First-principles data

| Formula | Space group | System | Theory | Remark | Result | expt. |
|---|---|---|---|---|---|---|
| (0001) ilmenite lithium niobate surface | - | 18.9 Å film | r2SCAN+rVV10 | - | γ_surf 0.48 J/m² | - |
| Bi1 Sb3 Se1 Te5 | - | phosphorus on the tellurium site (P_Te) (site 1 of 5) in a sheet, 10% P | DFT-PBEsol | doubtful | electron work function 5.05 eV | - |
| PbGeCSi | P3m1 | (11-20) surface, 5.7 Å film | DFT-PBEsol | - | γ_surf 0.93 J/m² | - |
| titanium dioxide(B) | - | (001) slab, 12.7 Å film | DFT-PBE | - | E_vac − E_CBM 4.42 eV | TiO2 (phase not stated): electron affinity = 4 eV |
| N2 V1 Zr1 | P-3m1, No. 164 | neutral carbon interstitial defect (C_i), under -4.5% of biaxial strain in the (0001) plane (on the ordered crystal's own axes), 36-atom cell, from the pure elements | r2SCAN+SOC | doubtful: it includes the strain energy of another functional's geometry | E_f 4.91 eV | - |
| As2 I2 Mo1 Ta1 | Cm, No. 8 | freestanding sheet, 1 layer | DFT (LDA) | doubtful | electron work function 3.37 eV | - |
| Ca1 Cl12 Mg4 Zn1 | - | freestanding sheet | PBE+D3(BJ) | doubtful: it includes the strain energy of another functional's geometry | E_form -1.89 eV per atom | - |
| S1 Se1 W1 | R3m, No. 160 | freestanding sheet, 2 layers | DFT-HSE06 | doubtful | E_vac − E_CBM 4.41 eV | - |
| Ni3Sb | Pmmn | (100) surface, 6.4 Å film | PET-OMat-S (machine-learned potential) | - | γ_surf 1.18 J/m² | - |
| (11-20) Ag1 Al1 surface | R-3m, No. 166 | 5.9 Å film | optB88-vdW | doubtful: it includes the strain energy of another functional's geometry | γ_surf 0.89 J/m² | - |
| Ag1 C1 Na1 O3 | P63/mmc, No. 194 | - | PBEsol+D3 | - | computed E_g 0.91 eV | - |
| O8 Sn1 W3 | Immm, No. 71 | - | DFT-PBEsol | - | aggregate shear-wave velocity V_S 3.098 km/s; θ_D from elastic constants 458.5 K | - |
| S2 Te6 Ti3 W1 | - | freestanding sheet | DFT-PBEsol | - | D(E) averaged from about 0.4 eV below to about 0.4 eV above E_F 0.712 states/eV per atom; spin polarisation in the vicinity of the Fermi level -0.20 %; highest spin moment of any atom 0.184 μ_B; ΔE_mix vs. isostructural 2D W2Te3S and 2D Ti2Te3S 28.82 meV per atom | - |
| Cd2 Mg1 Se3 | I-4m2, No. 119 | - | DFT (LDA) | - | computed min. direct gap 0.900 eV | - |
| InGa3N3As | Cm | - | DFT-PBEsol | - | E_form -0.10 eV per atom | - |
| B2 Cu2 O6 Sr1 | I4/mcm, No. 140 | - | DFT-HSE06 | not the ground state | highest spin moment of any atom 0.703 μ_B | - |
| (001) delta-hafnium nitride surface | - | 9.1 Å film | DFT-PBE | - | mean nearest-neighbour (NN) spacing 2.199 angstrom; height difference between the highest and lowest nuclei in the film 6.898 angstrom; shortest nearest-neighbor distance 2.127 angstrom | - |
| (010) C1 N2 Nb1 Ta2 surface | Amm2, No. 38 | 4.6 Å film | DFT (LDA) | doubtful: it includes the strain energy of another functional's geometry | γ_surf 3.83 J/m² | - |
| B2 TiZn | Pm-3m | (110) surface, 8.8 Å film | DFT-PBEsol | - | mean nearest-neighbour (NN) spacing 2.690 angstrom; height difference between the highest and lowest nuclei in the film 7.034 angstrom; shortest nearest-neighbor distance 2.675 angstrom | - |
| germanium | Ia-3, No. 206 | - | DFT-PBE | - | V/N 22.0 Å3/atom | Ge (Fd-3m): volume = 22.64 Å³/atom (298 K, diffraction) |
| lead(II) bromide | P63mc, No. 186 | freestanding sheet, 3 layers | HSE03 | doubtful | ionization potential 7.44 eV | - |
| Al1 As1 In2 P2 | Imm2, No. 44 | - | PET-OMat-S (machine-learned potential) | - | E_form -0.34 eV per atom | - |
| 2H-molybdenum diselenide | - | neutral vacancy on the selenium sublattice (V_Se), 24-atom cell, Mo-rich | rev-vdW-DF2 | doubtful: it includes the strain energy of another functional's geometry | E_f 1.88 eV | - |
| ordered WSe1.75Te0.25 | P3m1, No. 156 | - | DFT-PBEsol | - | computed largest energy gap near the Fermi level 0.636 eV; computed electronic gap between occupied and empty levels 0.636 eV | - |